PBE gives LaYO3 [P3m1, no. 156] ((11-20) biaxial strain, ε = -3.6%) a static permittivity of 22.2. In experiments on LaYO3 (Pnma), the static permittivity is 29 (film, La2O3 and Y2O3 combined 1:1).
PBEsol predicts that InAlN2 [P3m1, no. 156] (remark: doubtful) has a static permittivity of 11.0.
PBEsol predicts that neighborite (NaMgF3) ((001) biaxial strain, ε = +1.5%) has a static permittivity of 7.9.
PBE gives InGa5P6 [Cm] (remark: doubtful) a static permittivity of 13.3.
PBEsol gives beta-CsCl (cell parameters taken from CsBr) a static permittivity of 9.3. In experiments on unstrained CsCl (Pm-3m), the static permittivity is 7.2.
PBEsol predicts that CsRbO [F-43m] (-0.5% biaxial strain in the (001) plane) has a static permittivity of 12.6.
PBEsol gives TiSiC2 [P3m1, no. 156] ((0001) biaxial strain, ε = +1.5%) a static permittivity of 19.6.
PBEsol gives delafossite CuGaO2 a static permittivity of 10.4.